First-principles data

In₃AuNi₂ (space group Cmmm, No. 65) by LDA -> density of states within about 0.2 eV of the Fermi energy 0.512 states/eV per atom
Ti2VMoN4 (space group P-6m2) by PBEsol -> mean atomic volume 9.3 Å3/atom
Au₃Rb₂CsP₂ (space group R3̄m, No. 166) by PBEsol (remark: doubtful) -> low-frequency dielectric constant 13.2
MoBaPO₆ (space group P312, No. 149) by HSE06 (remark: not the ground state) -> formation energy per atom -2.30 eV/atom
marcasite FeS2 (space group Pnnm), at 2 GPa by LDA -> mean atomic volume 12.6 Å3/atom [expt.: FeS2 (Pnnm) at ambient pressure: volume 13.61 Å³/atom (diffraction)]
spinel Ni₂GeO₄, pressure: 4 GPa by MS-B86bl -> computed VBM–CBM gap 1.73 eV
Nb₄TiTaSi₄ (space group P4/m, No. 83), +0.5% equibiaxial strain in (001) by SevenNet-0 (machine-learned potential) (remark: without LO-TO splitting) -> top zone-centre optical mode 387 1/cm
MgAu₂SrGe (space group Imm2, No. 44) by PBEsol -> aggregate compressional wave velocity V_P 3.366 km/s, transverse sound velocity v_t of the polycrystalline aggregate 1.604 km/s, Debye temperature derived from elastic moduli 192.7 K
Ga2PSb (space group Pmn21) by r2SCAN (remark: without LO-TO splitting) -> top zone-centre optical mode 353 1/cm
BiAu₄Sr₄Sb₃ (space group P4̄3m, No. 215) by r2SCAN (remark: without LO-TO splitting) -> top zone-centre optical mode 149 1/cm
Ti₄Bi₂O₁₁ (space group C2/m, No. 12), +1% uniaxial strain parallel to [010] by r2SCAN -> computed VBM–CBM gap 2.49 eV [expt.: unstrained Ti4Bi2O11 (monoclinic, C2/c): optical gap 3.24 eV (powder, UV-Vis diffuse reflectance)]
alpha-quartz SiO2 (space group P3221), +1.5% uniaxial strain along [0001] by PBEsol -> strain-induced change in total energy 0.829 meV/atom, uniaxial normal stress (compression negative) 1.369 GPa
GaNaFr₂ClF₅ (space group I4mm, No. 107) by N12 (remark: doubtful) -> hole conductivity effective mass (directional harmonic mean) 1.163 m₀
TiAs (space group P63/mmc), at 7.5 GPa by LDA -> mean atomic volume 15.6 Å3/atom
Al₇AuLa₂ (space group P4mm, No. 99) by r2SCAN+rVV10 -> mean atomic volume 20.8 Å3/atom
CoMnP₄ (space group P2/m, No. 10) by r2SCAN -> formation energy per atom -0.46 eV/atom
AgCuAl4 (space group P4/mmm) by vdW-DF2 -> density of states within about 0.4 eV of the Fermi energy 0.321 states/eV per atom
Hf₄O (space group Pm3̄m, No. 221) by r2SCAN -> mean atomic volume 18.2 Å3/atom
SnCSi (space group Imm2, No. 44), +2.4% equibiaxial strain in (001) by r2SCAN -> a 3.609 angstrom, lattice constant b 3.781 angstrom, unit-cell parameter c 15.48 angstrom, volumetric mass density 4.995 g/cm³, average distance from each atom to its closest neighbor 2.174 angstrom, shortest C–neighbor distance in the first coordination shell 2.049 angstrom
In₅N₂PAs₂ (space group Cm, No. 8) by HSE06 -> formation energy per atom -0.03 eV/atom
Sn₄PN₇ (space group R3, No. 146) by PET-OMAD-S (machine-learned potential) -> transverse sound velocity v_t of the polycrystalline aggregate 3.846 km/s, Debye temperature derived from elastic moduli 548.2 K
Sc₂Sn₂Te₅ (space group P3̄m1, No. 164) by HSE06 -> computed E_g^dir 0.864 eV
ordered LiAgSe₀.₅S₀.₅ (space group Pm, No. 6) by r2SCAN -> ω_max(Γ) of the simulation cell 403.3 1/cm, mixing energy relative to LiAgS and LiAgSe in the Pmn21 structure 3.362 meV/atom
ordered BaSe₀.₂₅Te₀.₇₅ (space group Cmmm, No. 65) by PBEsol -> formation energy per atom -1.85 eV/atom